When unstrained AuIn2 (Fm-3m) is measured, the volume is 22.91 Å³/atom (diffraction).
Task: estimate the PBE+D3(BJ) result for fluorite-type AuIn₂ (uniaxially strained by -1% along [001]).
Answer: V/N 23.8 A^3/atom

Task: estimate the BLYP result for BaCd (space group Pm-3m).
Answer: V/N 39.5 A^3/atom

When unstrained SnO2 (P42/mnm) is measured, the volume is 11.91 Å³/atom (diffraction).
Task: estimate the DFT-LDA result for rutile SnO₂ (under biaxial strain of -0.8% in the (001) plane).
Answer: V/N 11.6 A^3/atom

Q: What does DFT (PBEsol) give for zinc-blende AlP (space group F4̄3m) (uniaxially strained by -1% along [001])?
A: The V/N is 20.4 A^3/atom.

As measured, AgAl (R-3m) has a volume of 17.18 Å³/atom (diffraction).
Task: estimate the DFT (PBEsol) result for AgAl (space group I4₁/amd).
Answer: V/N 16.2 A^3/atom

Measurements on Ba (Im-3m) at ambient pressure find a volume of 62.50 Å³/atom (5 K, diffraction).
Task: estimate the DFT-LDA result for Ba (space group Im-3m) (at 1.5 GPa).
Answer: V/N 47.6 A^3/atom

Measurements on LuB2 (P6/mmm) find a volume of 11.26 Å³/atom (diffraction).
Q: What does DFT (PBE) give for AlB2-type LuB₂ (space group P6/mmm)?
A: The V/N is 11.2 A^3/atom.

Task: estimate the DFT (PBE) result for SnHfO₄ (space group Cmmm).
Answer: V/N 12.7 A^3/atom